Simulation summary

Within r2SCAN+U, Pu2(SO4)3 (C2/c) is found to have a volume of 18.5 Å³ per atom.
tetragonal GaCo<sub>2</sub>Mg (P4/mmm, No. 123) was studied in r2SCAN, where its volume equals 12.8 Å³ per atom.
Within r2SCAN, Cs2Ge4O9 (P63/m) is found to have a volume of 15.0 Å³ per atom.
triclinic C<sub>10</sub>H<sub>6</sub>Cl<sub>3</sub>NO<sub>2</sub>S (P-1, No. 2) was studied in r2SCAN+rVV10, where its volume equals 12.2 Å³ per atom. In experiments on it, the volume is 13.10 Å³/atom (299 K, diffraction).
Within r2SCAN, tetragonal ZnMgCuF<sub>6</sub> (P4<sub>2</sub>nm, No. 102) is found to have a volume of 11.2 Å³ per atom.
Within r2SCAN+U, trigonal SnMn<sub>2</sub>F<sub>6</sub> (P-31m, No. 162) is found to have a volume of 15.0 Å³ per atom.
Within r2SCAN, orthorhombic TaGe (Immm, No. 71) is found to have a volume of 17.4 Å³ per atom.
TiNiIn5 (P4/mmm) was studied in r2SCAN, where its volume equals 20.5 Å³ per atom.
orthorhombic tricalcium phosphate (Ca<sub>3</sub>(PO<sub>4</sub>)<sub>2</sub>) (Amm2, No. 38) was studied in r2SCAN, where its volume equals 13.5 Å³ per atom. In the lab, Ca3(PO4)2 (R-3m) shows a volume of 11.42 Å³/atom (diffraction).
tetragonal Sn<sub>4</sub>Sr<sub>12</sub>N<sub>3</sub> (P4/mmm, No. 123) was studied in r2SCAN, where its volume equals 30.6 Å³ per atom.
Within r2SCAN+rVV10, trigonal Hg<sub>2</sub>CuCs<sub>3</sub>Cl<sub>9</sub> (P-3m1, No. 164) is found to have a volume of 27.2 Å³ per atom.
orthorhombic Bi<sub>5</sub>In<sub>3</sub>Ba<sub>2</sub> (Ibam, No. 72) was studied in r2SCAN+rVV10, where its volume equals 35.5 Å³ per atom.